{"formula": "yttrium nickelate", "sg": "R3c, #161", "case": "on the lattice of BiNiO3", "xc": "LDA", "density of states within about 0.2 eV of the Fermi level [states/eV per atom]": 0.369, "spin polarisation near the Fermi level [%]": -23.26, "largest spin moment on one atom [μB]": 0.479, "measured": "unstrained YNiO3 (monoclinic perovskite, P21/c): ordered moment 0.7 μB (for Ni, Ni4+ site of charge-disproportionated structure)"}
{"formula": "HfMoN2", "sg": "P-6m2, #187", "xc": "r²SCAN", "density of states within about 0.2 eV of the Fermi level [states/eV per atom]": 0.405, "mean Fermi velocity [10⁵ m/s]": 4.637}
{"formula": "alpha-nickel sulphide", "case": "+1% biaxial strain in the (0001) plane", "xc": "GGA-PBE", "density of states within about 0.2 eV of the Fermi level [states/eV per atom]": 0.635, "mean Fermi velocity [10⁵ m/s]": 3.599}
{"formula": "NbS3SeW", "sg": "P3m1, #156", "xc": "LAK", "remark": "doubtful: the average over energy may be far from the value at the Fermi level itself, and can even change the other way", "density of states within about 0.2 eV of the Fermi level [states/eV per atom]": 0.440}
{"formula": "CoPbH3", "sg": "Cmcm", "case": "+1.2% biaxial strain in the (010) plane", "xc": "LDA", "density of states within about 0.2 eV of the Fermi level [states/eV per atom]": 0.388, "energy relative to the unstrained cell [meV/atom]": 1.639, "mean in-plane stress, positive in tension [GPa]": 2.231}
{"formula": "Zr3Ti3In2C2", "sg": "Pmmm", "xc": "GGA-PBEsol", "density of states within about 0.2 eV of the Fermi level [states/eV per atom]": 0.748}
{"formula": "TiVO4", "sg": "Cmmm", "case": "+4.5% uniaxial strain along [001]", "xc": "GGA-PBE", "density of states within about 0.2 eV of the Fermi level [states/eV per atom]": 0.630, "spin polarisation near the Fermi level [%]": 99.97, "largest spin moment on one atom [μB]": 0.989, "energy relative to the unstrained cell [meV/atom]": 18.61, "uniaxial stress, positive in tension [GPa]": 10.28}
{"formula": "MoSi2-type AlAu2", "case": "on the lattice of MnAu2", "xc": "r²SCAN", "density of states within about 0.2 eV of the Fermi level [states/eV per atom]": 0.237, "mean Fermi velocity [10⁵ m/s]": 12.02}
{"formula": "Se2TaTe2Zr", "sg": "P-6m2, #187", "case": "on the lattice of WTaSe2Te2", "xc": "rev-vdW-DF2", "density of states within about 0.2 eV of the Fermi level [states/eV per atom]": 0.901}
{"formula": "AlCuNi", "sg": "F-43m, #216", "case": "on the lattice of PtCuAl", "xc": "RPBE", "density of states within about 0.2 eV of the Fermi level [states/eV per atom]": 0.638, "mean Fermi velocity [10⁵ m/s]": 6.280, "largest spin moment on one atom [μB]": 0.000}
{"formula": "AuAgAl", "sg": "R3m", "case": "+3.6% shear strain between [0001] and [11-20]", "xc": "GGA-PBEsol", "density of states within about 0.2 eV of the Fermi level [states/eV per atom]": 0.251, "mean Fermi velocity [10⁵ m/s]": 10.49, "energy relative to the unstrained cell [meV/atom]": 2.486, "shear stress [GPa]": 1.423}
{"formula": "CdS2Sn", "sg": "P4mm, #99", "case": "at 1 GPa", "xc": "RPBE", "density of states within about 0.2 eV of the Fermi level [states/eV per atom]": 0.143}
{"formula": "B2NSb", "sg": "R3m", "xc": "AM05", "density of states within about 0.2 eV of the Fermi level [states/eV per atom]": 0.208, "mean Fermi velocity [10⁵ m/s]": 4.863}
{"formula": "CMoNNb", "sg": "P3m1, #156", "xc": "GGA-PBEsol", "density of states within about 0.2 eV of the Fermi level [states/eV per atom]": 0.297}
{"formula": "Hf2SeTe3", "sg": "P3m1", "case": "on the lattice of Mo2SeTe3", "xc": "GGA-PBE", "density of states within about 0.2 eV of the Fermi level [states/eV per atom]": 0.794}
{"formula": "alpha-MoSi2", "sg": "I4/mmm", "xc": "GGA-PBEsol", "density of states within about 0.2 eV of the Fermi level [states/eV per atom]": 0.086, "shear modulus (Hill average) [GPa]": 189.9, "Young's modulus (Hill average) [GPa]": 442.4, "energy relative to the P6222 structure [meV/atom]": -27.48, "Poisson's ratio (Hill average)": 0.165, "longitudinal speed of sound in a polycrystal [km/s]": 8.640, "measured": "shear modulus 166.5 GPa (tetragonal, about 96% dense, 6.041 g/cc), Young's modulus 440 GPa (at room temperature), Poisson's ratio 0.15 (single crystal, ultrasonic pulse echo at room temperature)"}
{"formula": "Pb5C3Ge2", "sg": "R3m", "xc": "TPSS", "density of states within about 0.2 eV of the Fermi level [states/eV per atom]": 0.280}
{"formula": "NbRu", "sg": "P4/mmm, #123", "case": "+1.2% shear strain between [110] and [001]", "xc": "GGA-PBE", "density of states within about 0.2 eV of the Fermi level [states/eV per atom]": 1.212, "mean Fermi velocity [10⁵ m/s]": 4.445, "energy relative to the unstrained cell [meV/atom]": 0.389, "shear stress [GPa]": 0.625}
{"formula": "Sr2Pd2Mg", "sg": "C2/c", "xc": "GGA-PBEsol", "density of states within about 0.2 eV of the Fermi level [states/eV per atom]": 0.421}
{"formula": "HfZrNb4", "sg": "F-43m", "case": "on the lattice of HfZrW4", "xc": "GGA-PBEsol", "density of states within about 0.2 eV of the Fermi level [states/eV per atom]": 1.545}
{"formula": "N2TiV", "sg": "Pmm2, #25", "xc": "LDA", "density of states within about 0.2 eV of the Fermi level [states/eV per atom]": 0.753, "mean Fermi velocity [10⁵ m/s]": 2.239}
{"formula": "Te4WZr", "sg": "P2/m, #10", "xc": "r2SCAN+rVV10", "density of states within about 0.2 eV of the Fermi level [states/eV per atom]": 0.593}
{"formula": "Al2CuRu", "sg": "Cmme, #67", "case": "+2.4% uniaxial strain along [100]", "xc": "GGA-PBEsol", "density of states within about 0.2 eV of the Fermi level [states/eV per atom]": 0.515, "energy relative to the unstrained cell [meV/atom]": 7.031, "uniaxial stress, positive in tension [GPa]": 6.790}
{"formula": "In2PSb", "sg": "Cm, #8", "xc": "MS2", "density of states within about 0.2 eV of the Fermi level [states/eV per atom]": 0.411}
{"formula": "lead ferrotantalate", "sg": "P4/mmm, #123", "xc": "GGA-PBE", "remark": "doubtful: the average over energy may be far from the value at the Fermi level itself, and can even change the other way", "density of states within about 0.2 eV of the Fermi level [states/eV per atom]": 0.267, "spin polarisation near the Fermi level [%]": -52.48}
{"formula": "CaCu5-type Cu5Sr", "case": "-3% biaxial strain in the (0001) plane, other dimensions held", "xc": "LDA", "density of states within about 0.2 eV of the Fermi level [states/eV per atom]": 0.471, "energy relative to the unstrained cell [meV/atom]": 19.34, "mean in-plane stress, positive in tension [GPa]": -7.276}
{"formula": "B4C4ScSr", "sg": "P4/m, #83", "case": "-2% uniaxial strain along [110]", "xc": "GGA-PBEsol", "density of states within about 0.2 eV of the Fermi level [states/eV per atom]": 0.119, "energy relative to the unstrained cell [meV/atom]": 5.575, "uniaxial stress, positive in tension [GPa]": -8.743}
{"formula": "CoRhRuTa", "sg": "Pmmm, #47", "case": "+3% uniaxial strain along [010], other dimensions held", "xc": "GGA-PBEsol", "density of states within about 0.2 eV of the Fermi level [states/eV per atom]": 0.946, "mean Fermi velocity [10⁵ m/s]": 3.664, "energy relative to the unstrained cell [meV/atom]": 14.46, "uniaxial stress, positive in tension [GPa]": 11.38}
{"formula": "bcc elemental tantalum", "case": "at 8 GPa", "xc": "GGA-PBE", "density of states within about 0.2 eV of the Fermi level [states/eV per atom]": 1.294, "mean Fermi velocity [10⁵ m/s]": 6.153}
{"formula": "Ag", "sg": "Fm-3m", "xc": "rev-vdW-DF2", "density of states within about 0.2 eV of the Fermi level [states/eV per atom]": 0.271, "mean Fermi velocity [10⁵ m/s]": 14.09}
{"formula": "Mg6As3Bi", "sg": "R-3m", "case": "-0.75% biaxial strain in the (0001) plane", "xc": "GGA-PBE", "density of states within about 0.2 eV of the Fermi level [states/eV per atom]": 0.123}
{"formula": "Pt4TiSi3", "sg": "Pm", "xc": "GGA-PBE", "density of states within about 0.2 eV of the Fermi level [states/eV per atom]": 0.352}